Computed values

We ran DFT-r2SCAN on orthorhombic Al7 Cu1 O48 Ta16 (Cmmm) and found that its calculated band gap is 0.36 eV.
When full-Heusler Co2TiGe is calculated with DFT-r2SCAN, the shear modulus is 99 GPa and the Young's modulus is 255 GPa.
We ran r2SCANh on monoclinic Mg6 Nb5 O21 P1 (Pc) and found that its calculated band gap is 5.27 eV.
We ran r2SCAN+rVV10 on rhombohedral Be4 N2 O1(10-14) (R3m) (remark: may be polar) and found that its surface energy is 2.35 J/m2.
We ran DFT-r2SCAN on the (102) surface of LiPN2 (I-42d) and found that its ionization energy is 5.07 eV.
When A-type yttrium oxide (P-3m1) is calculated with DFT-r2SCAN, the net moment is 0.00 μB/atom.
We ran DFT-r2SCAN on tetragonal Ga2 Hg5 Se8(101) (P-4) and found that its surface energy is 0.33 J/m2.
In experiments on CuCoO2 (R-3m), the volume is 10.05 Å³/atom (diffraction). We ran r2SCAN+U on delafossite CuCoO2 (R-3m) and found that its volume is 9.8 Å³/atom.
When orthorhombic Hf2 N3 O2 Ta1(010) (Cmcm) is calculated with DFT-r2SCAN, the surface energy is 1.34 J/m2.
When orthorhombic cadmium stannate (Cd2SnO4) (Pbam) is calculated with DFT-r2SCAN, the energy of formation is -1.55 eV/atom.
We ran r2SCAN+D4 on rhombohedral As2 Cl2 La3 (R-3m) and found that its net moment is 0.00 μB/atom.
When Sc3ThZrCN4 (C2/m) is calculated with DFT-r2SCAN, the net moment is 0.00 μB/atom.
When tetragonal Sc4 Se3 Sn1 (I4/mmm) is calculated with r2SCAN+rVV10, the mean surface energy of the equilibrium shape is 0.69 J/m², the flatness of the equilibrium shape is 1, the elongation of the equilibrium shape is 1.09, the sphericity of the equilibrium shape is 0.81 and the formation energy of a 5 nm particle is -1.421 eV per atom.
When hexagonal Co6 Ge6 Ti1 (P6/mmm) is calculated with DFT-r2SCAN, the energy of formation is -0.14 eV/atom.
When triclinic O28 Ta4 Tc1 Y11 (P1) is calculated with DFT-r2SCAN, the volume is 13.2 Å³/atom.
We ran DFT-r2SCAN on tetragonal Al1 Ba1 La5 N2 Si1 (P4/mmm) and found that its surface energy of the lowest termination of the easiest face is 0.34 J/m² and its work function of the lowest termination of the easiest face is 2.08 eV.
When triclinic Ba7 Ca8 Li1 O16 (P1) is calculated with r2SCAN0, the volume is 17.3 Å³/atom.
When monoclinic F1 La1 O3 Se1 (P21/c) is calculated with DFT-r2SCAN, the energy of formation is -2.59 eV/atom.
Experiment gives TlGaTe2 (I4/mcm) a band gap of 1.2 eV (indirect). We ran DFT-HSE06 on monoclinic thallium gallium telluride (TlGaTe2) (C2/c) and found that its calculated band gap is 0.91 eV.
We ran DFT-r2SCAN on tetragonal F12 Li1 Mg4 Rh1(101) (I41md) (remark: may be polar) and found that its surface energy is 0.92 J/m2.
We ran DFT-r2SCAN on a (100)-oriented surface of tetragonal silicon disulfide (SiS2) (I-42d) and found that its surface energy is 0.29 J/m2.
We ran DFT-r2SCAN on cubic Bi1 K3 O3 (I-43m) and found that its density is 4.07 g/cm³ and its cohesive energy is 3.43 eV/atom.
When Sr5Y2O8 (Cmcm) is calculated with DFT-HSE06, the calculated band gap is 4.73 eV.
We ran DFT-HSE06 on tetragonal ordered Cd0.25Zn0.75SnN2 (P-4m2) and found that its calculated band gap with spin-orbit coupling is 0.91 eV.
Experimentally, Lu2O3 (Ia-3) has a shear modulus of 69.31 GPa (Mn2O3 type, polycrystal, 293 K, 96% dense, resonance) and a Young's modulus of 200 GPa (ceramic). When cubic lutetium oxide (Lu2O3) (Ia-3) is calculated with DFT-r2SCAN, the shear modulus is 75 GPa and the Young's modulus is 195 GPa.
We ran DFT-r2SCAN on half-Heusler LiMgSb (F-43m) and found that its volume is 24.3 Å³/atom.
We ran DFT-r2SCAN on monoclinic Be3 Mg1 S6 Zn2 (Pc) and found that its shear modulus is 43 GPa and its Young's modulus is 110 GPa.
When Sr16PdSn7O32 (P2/m) is calculated with r2SCANh, the volume is 14.6 Å³/atom.
When monoclinic O8 Pb3 Zr1 (P2) is calculated with DFT-HSE06, the calculated least direct gap is 2.10 eV, the calculated band gap with spin-orbit coupling is 2.02 eV, the density is 8.81 g/cm³ and the energy above competing phases is 31 meV/atom.
When orthorhombic As2 Mn1(100) (Pnnm) is calculated with DFT-r2SCAN, the work function is 4.86 eV.
When rhombohedral O3 Po1 Sr1 (R-3) is calculated with DFT-r2SCAN, the energy of formation is -1.97 eV/atom.
We ran DFT-r2SCAN on tetragonal Au2 Ta3 W2 (I4/mmm) and found that its net moment is 0.00 μB/atom.